First-principles data

We ran HSE03 on SrCu2SiS4 (space group I-42m) and found that its computed minimum direct band gap is 2.410 eV. Measurements on SrCu2SiS4 (P31) find a smallest direct gap of 3.4 eV (powder, diffuse reflectance). We ran EV93 on Cd substituting for Li in LiThNSe (space group R-3m) (1 in 8) (remark: doubtful) and found that its total magnetization of the cell is 0.998 μB. When Ge_Ta in rhombohedral double perovskite TaBiBa2O6 (1/4 substitution) is calculated with GGA-PBEsol (remark: doubtful), the total magnetization of the cell is 0.970 μB. When La2InGe2 (space group P4/mbm) is calculated with GGA-PBEsol, the density of states within about 0.4 eV of the Fermi energy is 0.486 states/eV per atom, the G_Hill is 35.29 GPa, the Young's modulus (Voigt–Reuss–Hill average) is 89.42 GPa, the C11 is 81.57 GPa, the C12 is 42.99 GPa and the C13 is 57.25 GPa. We ran r²SCAN on CaAgRhH6 (space group F-43m) and found that its length of lattice vector a is 7.012 angstrom. We ran GGA-PBEsol on an elemental bismuth(0001) slab (space group P63/mmc) (10.4 Å thick film) and found that its surface energy is 0.26 J/m^2. In experiments on Bi (phase not stated), the mean surface energy is 0.521 J/m² (512 K, in vacuum or argon). When MgPdAu6 (space group I4/mmm) is calculated with BEEF-vdW (remark: doubtful: it includes the strain energy of another functional's geometry), the ΔEf is -0.22 eV/atom. We ran r²SCAN on As_Se^{0} in thallium arsenic selenide (space group R3m) (periodic cell with 28 atoms) and found that its total magnetization of the cell is 0.999 μB and its highest spin magnetic moment among all atomic sites is 0.271 μB. We ran mBEEF on Be_Ge in rutile germanium oxide (1/8 substitution) (remark: doubtful: the moment doesn't fit the electron count, so bands are partly filled on this k-mesh) and found that its total magnetization of the cell is 1.656 μB and its highest spin magnetic moment among all atomic sites is 0.197 μB. When the (100) surface of In2GaAl2Sb5 (space group I-4m2) (6.7 Å film) is calculated with HSE06, the surface energy is 0.54 J/m^2. We ran MACE-MPA-0 (machine-learned potential) on Al2CuNi (space group R3m) and found that its lowest q = 0 optical phonon frequency ν_opt (minus sign if imaginary) is 92.88 cm⁻¹. We ran GGA-PBEsol on a Rh3Si(101) slab (space group I4/mcm) (4.3 Å thick film) and found that its work function φ is 5.03 eV. We ran GGA-PBEsol on a PtRh(110) slab (space group P4/nmm) (7.7 Å thick film) and found that its work function φ is 5.46 eV. We ran M08-HX on PtFeSb6 (space group C2/m) and found that its computed largest Eg near the Fermi energy is 2.484 eV and its computed energy gap between occupied and unoccupied states is 2.484 eV. We ran HSE03 on a La2AsTe(110) slab (space group P4/mmm) (9.4 Å thick film) (remark: doubtful) and found that its density of states within about 0.2 eV of the Fermi energy is 0.270 states/eV per atom. We ran HSE06 on the (11-20) facet of rubidium hexafluorohafnate(IV) (space group P-3m1) (6.1 Å thick film) and found that its EA is 1.51 eV. When Cu_Zn in ZnIr2V (space group P4/mmm) (1/8 substitution) is calculated with HSE06, the density of states within about 0.4 eV of the Fermi energy is 0.503 states/eV per atom. We ran HSE06 on Pd2CaSiP (space group I4mm) and found that its computed energy band gap is 0.00 eV. When an AlAuMgCa(001) slab (space group C2/m) (7.6 Å thick film) is calculated with GGA-PBEsol, the work function φ is 3.29 eV. When a GaIrZr4(100) slab (space group I422) (6.6 Å thick film) is calculated with HSE06, the work function φ is 3.38 eV. When a two-dimensional crystal of VTi3Te8 (space group R-3m) (2-layer stack) is calculated with vdW-DF-cx, the magnetic moment per atom is 0.11 μB/atom. When the (110) surface of CsUAuTe3 (space group Cmcm) (12.5 Å film) is calculated with GGA-PBEsol, the mean distance to the closest neighbouring atom is 2.919 angstrom, the z_max − z_min of the slab's atomic positions is 11.36 angstrom and the shortest nearest-neighbor distance is 2.642 angstrom. When a Sn6PtSr2(0001) slab (space group P-3m1) (12.0 Å thick film) is calculated with HSE06 (remark: doubtful: the cells may differ in a second way, such as a distortion that only some of them made, so their differences needn't come from the stated change), the density of states within about 0.2 eV of the Fermi energy is 0.472 states/eV per atom. When Zn10S2TeSe7 (space group C2) (middle impurity pair) is calculated with MACE-MPA-0 (machine-learned potential) (remark: doubtful: the cell, or its vacuum, may be too small for this result), the pair interaction energy E_int (negative values indicate attraction) is -0.021 eV. We ran HSE06 on V_Si^{0} in CaH2ZnSiO5 (space group Cc) (periodic cell with 40 atoms) and found that its average nearest-neighbor outward relaxation at the defect site is -0.216 angstrom and its max. displacement of host atoms is 1.284 angstrom. When a two-dimensional crystal of BiSF (space group Pnma) (3-layer stack) is calculated with r²SCAN+D3(BJ), the average electron effective mass is 0.37 mₑ. When CdTa5S12 (space group P-62m) (pair in the close arrangement) is calculated with r²SCAN-L, the density of states within about 0.4 eV of the Fermi energy is 0.526 states/eV per atom. When a SrSbO2Cl(110) slab (space group P21/m) (10.5 Å thick film) is calculated with HSE06, the computed energy band gap is 4.28 eV. We ran r²SCAN on a GaPtCoMn(110) slab (space group F-43m) (6.3 Å thick film) (remark: doubtful: it includes the strain energy of another functional's geometry) and found that its surface energy is 1.81 J/m^2. When In2La3 (space group Immm) is calculated with mBEEF (remark: doubtful: it includes the strain energy of another functional's geometry), the ΔEf is -0.55 eV/atom. We ran RS-DDH on Ir_As in Ni2BaAs2O8 (space group R-3) (1/8 substitution) and found that its computed largest Eg near the Fermi energy is 3.151 eV, its computed energy gap between occupied and unoccupied states is 3.151 eV, its total magnetization of the cell is 16 μB and its highest spin magnetic moment among all atomic sites is 1.754 μB. We ran RS-DDH on V_Na^{0} in antifluorite disodium selenide (space group Fm-3m) (periodic cell with 24 atoms) (remark: doubtful: the cell's symmetry or starting geometry may have kept it from a lower structure) and found that its computed energy gap between occupied and unoccupied states is 0.000 eV.